{"compound": "monoclinic HfO2", "space_group": "P21/c", "system": "-1.5% biaxial strain in the (001) plane", "method": "LDA", "computed Eg (direct) [eV]": 3.959, "lab value": "unstrained HfO2 (monoclinic, P21/c): smallest direct gap = 5.61 eV (powder, 300 K, diffuse reflectance)"}
{"compound": "CuGe2As3", "space_group": "Cc", "system": "at 0.5 GPa", "method": "HSE06", "computed Eg (direct) [eV]": 0.184}